[r2SCAN+rVV10] NaC₃H₁₀P₂O₇N·H₂O in P1̄: D_calc = 1.93 g/cm3, signed distance to the hull of all other phases (positive above) = 109 meV atom⁻¹, cohesive energy per atom = 4.32 eV atom⁻¹
[HSE06] NaSrAs in P6̄2m: Young modulus = 68.1 GPa, shear modulus G = 29 GPa, B = 37 GPa, A^U = 0.040
[r2SCAN] Sr₂Nb₅O₉ in P4/mmm: shear modulus G = 109 GPa, Young modulus = 277 GPa
[r2SCAN] ScBO3 in Cmcm: D_calc = 3.63 g/cm3, signed distance to the hull of all other phases (positive above) = 28 meV atom⁻¹, cohesive energy per atom = 6.99 eV atom⁻¹ [expt.: ScBO3 (calcite type, R-3c): density = 3.45 g/cm³]
[r2SCAN] LiSi₃P₃ in Pbam: magnetic moment = 0.0 μB per atom
[HSE06] As₂S₅ in Fdd2: calculated E_g^dir = 2.77 eV
[optB86b-vdW] MgHf in P4/nmm: cell volume per atom = 22 Å3/atom
[r2SCAN] Ag3PO4 in P-3m1: magnetic moment = 0.0 μB per atom
[r2SCAN] α-NaVO₂, (101̄4) face: IP = 2.6 eV
[AFQMC on cohesion (with the RPA's size correction)] Ba2AgInO4 in P4/mmm: AFQMC cohesive energy = 4.56 eV atom⁻¹, relative correlation contribution to the cohesive energy = 43.7 %
[revTPSS] Zr2FeCo3 in R-3m: formation enthalpy = -0.3 eV atom⁻¹
[r2SCAN] MnFeO(PO₄) in Pnma: D_calc = 4.07 g/cm3, signed distance to the hull of all other phases (positive above) = -4 meV atom⁻¹, cohesive energy per atom = 5.33 eV atom⁻¹
[r2SCAN+rVV10] GaNb₄Te₄Se₄ in R3m, (112̄3) face (remark: may be polar): surface energy σ = 0.6 J/m²
[r2SCAN+U] Mn₄O(PO₄)₂ in P2₁/c, (1 0 0) face: surface energy σ = 0.6 J/m²
[HSE06] Li₂Mg₃Si₂ in R3m: calculated E_g^dir = 1.16 eV
[r2SCAN] Ni3InSn2 in P6/mmm: formation enthalpy = -0.2 eV atom⁻¹
[r2SCAN+rVV10] lizardite-1T (Mg₃Si₂O₅(OH)₄): D_calc = 2.62 g/cm3, signed distance to the hull of all other phases (positive above) = -6 meV atom⁻¹, cohesive energy per atom = 5.24 eV atom⁻¹ [expt.: density = 2.55 g/cm³ (lizardite)]
[r2SCAN] Li₂CaSiO₄ in I4̄2m, (0 0 1) face (remark: may be polar): surface energy σ = 2.2 J/m²
[r2SCAN] HfAu₃ in Pmmn: D_calc = 17.79 g/cm3, signed distance to the hull of all other phases (positive above) = -13 meV atom⁻¹, Fermi-level density of states = 0.41 per eV per atom
[r2SCAN] Ca2PF in R-3m, (10-11) surface (remark: may be polar): surface energy σ = 0.8 J/m²
[rev-vdW-DF2] tetradymite Bi₂Te₂S: formation enthalpy = -0.3 eV atom⁻¹
[r2SCAN] RbLiMoO4 in Cc: shear modulus G = 14 GPa, Young modulus = 35 GPa
[optB86b-vdW] PdSeI in P42/mmc: cell volume per atom = 27 Å3/atom
[r2SCAN+rVV10] CsYBeTe₃ in Cmcm: shear modulus G = 13 GPa, Young modulus = 34 GPa
[r2SCAN] CeNi₂Sn₂ in P4/nmm (remark: not an altermagnet): degree of spin polarisation of a current flowing in the best direction = 0.00 %, maximum altermagnetic splitting ΔE_max = 0.00 eV, average altermagnetic spin splitting = 0.000 eV
[r2SCAN] SrZnGe2 in Cmcm: D_calc = 5.61 g/cm3, signed distance to the hull of all other phases (positive above) = 20 meV atom⁻¹, cohesive energy per atom = 3.21 eV atom⁻¹, Fermi-level density of states = 0.26 per eV per atom
[r2SCAN] ScIr3Si7 in R-3c: cell volume per atom = 15 Å3/atom [expt.: volume = 14.70 Å³/atom (diffraction)]
[r2SCAN+U] MnGa₂F₆ in Pnma: maximum local moment m_max = 4.24 Bohr magnetons, magnetic polarization J = 0.00 T, lowest energy among non-FM spin configurations, referenced to FM = -2 meV per magnetic atom
[r2SCAN] Mn₃AlC in Pm3̄m: shear modulus G = 78 GPa, Young modulus = 192 GPa
[r2SCAN+U] Nb₄VO₁₂ in P1: cell volume per atom = 13 Å3/atom
[AFQMC on the volume (with the RPA's size correction)] MgAl2O4 in Cmcm: bulk modulus from auxiliary-field quantum Monte Carlo = 208 GPa, V_AFQMC = 8.58 Å3/atom, auxiliary-field quantum Monte Carlo correction to the volume = 0.7 % [expt.: bulk modulus = 204 GPa (powder, X-ray diffraction in a helium-loaded diamond anvil cell); MgAl2O4 (Fd-3m): volume = 9.45 Å³/atom (diffraction)]
[r2SCAN] O3-NaTiO₂: D_calc = 4.02 g/cm3, signed distance to the hull of all other phases (positive above) = -4 meV atom⁻¹, cohesive energy per atom = 5.56 eV atom⁻¹, Fermi-level density of states = 0.29 per eV per atom